DFT results

Formula  Symmetry  System  experimental value  Theory  Remark  Result
Al₄NiY₂Si₂  I4/mmm, no. 139  (001) facet, film thickness 9.5 Å  -  HSE  doubtful: it includes the strain energy of another functional's geometry  surface energy σ 1.25 J m⁻²
Nb2S9  P-1  -  -  r²SCAN+D3(BJ)  -  formation energy from the elements -0.77 eV atom⁻¹
Ni₃Si₄  C2/m, no. 12  (001) facet, film thickness 9.0 Å  -  DFT-LDA  doubtful: it includes the strain energy of another functional's geometry  surface energy σ 1.81 J m⁻²
Cs2SeCl6  Fm-3m  (110) surface, 7.3 Å film  -  PET-OMat-S (machine-learned potential)  -  surface energy σ 0.07 J m⁻²
AlZn₂Au₂  Cmc2₁, no. 36  (110) facet, film thickness 12.5 Å  -  optB88-vdW  doubtful: it includes the strain energy of another functional's geometry  surface energy σ 1.07 J m⁻²
NbTaC₂  R3m, no. 160  -  -  PET-OMAD-S (machine-learned potential)  -  volume 11.2 A^3/atom
MoTi₂Ge₆  C222, no. 21  (001) facet, film thickness 6.7 Å  -  HSE12  -  calculated VBM–CBM gap 0.00 eV
OsOCl₂  Immm, no. 71  -  a = 3.575 Å (on the paper's own axes)  r²SCAN+D3(BJ)  -  a-axis lattice constant 3.595 Å; length of lattice vector c 11.05 Å; mass per unit volume 6.258 g/cm^3; average nearest-neighbour interatomic distance 2.121 Å; average distance from Cl to its 2 nearest neighbors 2.392 Å